First-principles data

Crystal, Symmetry, Case, Theory, Remark, Result, lab value
WSeTe, -, "freestanding sheet, under an in-plane biaxial strain of -1%", DFT (PBE), doubtful, EA 3.8 eV, -
NaTlZn2F6, Pmm2, under an applied pressure of 7.5 GPa, DFT (PBEsol), doubtful, hole effective mass (harmonic mean over directions) 1.211 mₑ, -
HfGe4SiN8, R3m, -1.6% biaxial strain in the (10-10) plane, DFT (PBEsol), -, "strain-induced change in total energy 7.528 meV/atom; average in-plane normal stress (+ tensile, − compressive) -7.362 GPa", -
ZrSnS2Se2, C2, uniaxial strain ε = -1.5% along [010], DFT (PBE), -, average volume per atom 33 Å^3/atom, -
Ca4Cu2PbBi, R-3m, lattice fixed to that of Ca4Ag2PbBi, r2SCAN+rVV10, doubtful, electronic density of states near the Fermi level (within about 0.2 eV) 0.276 states/eV per atom, -
Pb2ZrSnO6, P4mm, under an applied pressure of 7.5 GPa, CHGNet 0.3.0 (machine-learned potential), -, average volume per atom 14 Å^3/atom, -
BaSrMn2O6, P-6m2, ferromagnetic, DFT (PBE), -, length of lattice vector a 5.648 angstrom; c 4.908 angstrom; density 5.276 g/cc; mean nearest-neighbour (NN) spacing 2.101 angstrom, -
TiNbCN, R3m, +3.38% shear deformation between [1-100] and [0001], MACE-MPA-0 (machine-learned potential), -, strain-induced change in total energy 6.331 meV/atom; shear component of the stress tensor 5.835 GPa, -
rutile SnO2, P42/mnm, -, DFT (PBEsol), without LO-TO splitting, top zone-centre optical mode 733 cm⁻¹, "highest zone-centre phonon 773 cm⁻¹ (rutile (cassiterite), Raman)"
LaYAl2O6, R32, -, DFT (PBEsol), -, calculated band gap 4.5 eV, -
CdPb2Se2Te, Imm2, -, DFT (PBEsol), -, average volume per atom 28 Å^3/atom, -
CdZn2Sb2, P-3m1, -, PBEsol+D3(BJ), -, electronic density of states near the Fermi level (within about 0.2 eV) 0.260 states/eV per atom, -
YInGa2O6, R3, "(10-10) in-plane biaxial strain of +3%, no out-of-plane cell relaxation", HSE06@PBE, -, calculated Eg (direct) 3.316 eV, -
CuAl3, R-3m, -, DFT (PBEsol), doubtful, mean carrier speed at the Fermi energy 9.189 10⁵ m/s, -
WMoO6, P4/mmm, -, DFT (PBE), doubtful: the gap is so narrow that the bands may be inverted, CBM effective mass 0.22 mₑ, -
Fe3SnGe, R3m, -, optB86b-vdW, -, electronic density of states near the Fermi level (within about 0.2 eV) 0.609 states/eV per atom; spin polarization near the Fermi level 8.09 %; largest local spin magnetic moment μ_spin 2.077 μB, -